{"formula": "AuTi3", "sg": "P4/mmm, no. 123", "xc": "PBEsol+DMFT", "largest long-lived d-shell local moment in the paramagnetic state [μ_B]": 0.216, "largest instantaneous d-shell moment m_inst [μ_B]": 1.685, "quasiparticle mass enhancement 1/Z": 1.218}
{"formula": "ordered Al0.5Ga0.5Br3", "sg": "Fm-3m, no. 225", "xc": "LAK", "electronic density of states near the Fermi level (within about 0.2 eV) [states/eV per atom]": 0.393}
{"formula": "zircon-type lutetium vanadate", "sg": "I41/amd, no. 141", "xc": "HSE06", "effective mass of electrons [m_0]": 1.09}
{"formula": "BiSc3N", "sg": "Pm-3m, no. 221", "case": "in the Sc3InN lattice", "xc": "LDA+SOC", "electronic density of states near the Fermi level (within about 0.2 eV) [states/eV per atom]": 0.825}
{"formula": "SrLaCu2In12", "sg": "I4/mmm", "xc": "PBEsol", "V/N [Å³/atom]": 24.5}
{"formula": "CdPb3SeTe3", "sg": "Cm, no. 8", "xc": "GFN1-xTB (tight binding)", "lowest q = 0 optical phonon frequency ν_opt (minus sign if imaginary) [cm-1]": 55.08}
{"formula": "Cu2HgGeSe2Te2", "sg": "C2", "xc": "PBEsol", "formation energy [eV atom⁻¹]": -0.13}
{"formula": "iron digermanide", "sg": "P4/mmm, no. 123", "case": "collinear AFM, moments changing sign from one (110) plane to the next", "xc": "AM05", "remark": "doubtful: it includes the strain energy of another functional's geometry", "E − EFM (reference started ferromagnetic) [meV per Fe atom]": -0.13}
{"formula": "Zn2AuAg3O8", "sg": "P-1, no. 2", "xc": "MACE-MPA-0 (machine-learned potential)", "remark": "without LO-TO splitting", "highest phonon wavenumber at q = 0 (without LO–TO splitting) [cm-1]": 551}
{"formula": "RuCoIr2Si2", "sg": "P3m1, no. 156", "xc": "PET-OMat-S (machine-learned potential)", "GH [GPa]": 88.98, "VRH-averaged elastic modulus E [GPa]": 236.5, "C11 [GPa]": 389.7, "C12 [GPa]": 223.8, "C13 [GPa]": 157.5, "C33 [GPa]": 275.9}
{"formula": "Al6PAs2Sb3", "sg": "Cm, no. 8", "xc": "PBEsol", "remark": "doubtful: it relaxed to a cell whose proportions differ from the given one's by over 8%", "formation energy [eV atom⁻¹]": -0.25}
{"formula": "carbon dioxide", "sg": "Pbcn, no. 60", "measured": "CO2 (Pa-3): volume = 14.82 Å³/atom (150 K, diffraction)", "xc": "r²SCAN+D3(BJ)", "V/N [Å³/atom]": 14.3}
{"formula": "C4H4O2", "sg": "P-1", "case": "at 1 GPa", "xc": "HSE06+D3", "largest O–ligand distance in the first coordination shell [angstrom]": 1.236, "change in cell volume [%]": -7.313}
{"formula": "Zr2HfS3Se3", "sg": "R3, no. 146", "xc": "MACE-MPA-0+D3(BJ) (machine-learned potential)", "V/N [Å³/atom]": 23.1}
{"formula": "Cu6Fe2SnS8", "sg": "P-4m2", "case": "+3% biaxial strain in the (001) plane", "measured": "unstrained Cu6Fe2SnS8 (P-4m2): volume = 18.22 Å³/atom (diffraction)", "xc": "r2SCAN", "remark": "not the ground state", "V/N [Å³/atom]": 18.4}
{"formula": "ordered Al2CS0.5Se0.5", "sg": "I-4, no. 82", "xc": "PET-OMat-S+D3(BJ) (machine-learned potential)", "C44 [GPa]": 95.71, "Poisson's ratio (Voigt–Reuss–Hill average)": 0.252, "longitudinal wave speed cL in a polycrystal [km s⁻¹]": 7.905, "shear sound speed (polycrystalline) [km s⁻¹]": 4.550, "θD from elastic constants [K]": 600.9}
{"formula": "Cr3CP", "sg": "Cmcm, no. 63", "case": "collinear AFM, moments changing sign from one (100) plane to the next", "xc": "r2SCAN", "magnetic moment per atom [μ_B/atom]": 0.00}
{"formula": "Pt6HfY", "sg": "Amm2, no. 38", "xc": "PBEsol", "theoretical bandgap [eV]": 0.00}
{"formula": "Mn4MgS3Se2", "sg": "R3m, no. 160", "case": "in the MgCd4S3Se2 lattice", "xc": "HSE06", "maximum atom-resolved spin moment [μ_B]": 4.658}
{"formula": "TaBiBa2O6", "sg": "C2/m, no. 12", "case": "+3% (010) biaxial strain", "xc": "r2SCAN", "effective mass of electrons [m_0]": 0.52}
{"formula": "ZnPbSn2O6", "sg": "R3", "xc": "HSE06@PBE", "theoretical bandgap [eV]": 1.92}
{"formula": "MnNa2RbO4", "sg": "I-4, no. 82", "case": "in the RbNa2ReO4 lattice", "xc": "r2SCAN", "magnetic moment per atom [μ_B/atom]": 0.25}
{"formula": "PtPd6Ge4", "sg": "P3m1, no. 156", "xc": "PBEsol", "theoretical bandgap [eV]": 0.00}
{"formula": "BaGe7P12", "sg": "R-3, no. 148", "xc": "RS-DDH", "theoretical minimum direct band gap [eV]": 1.600}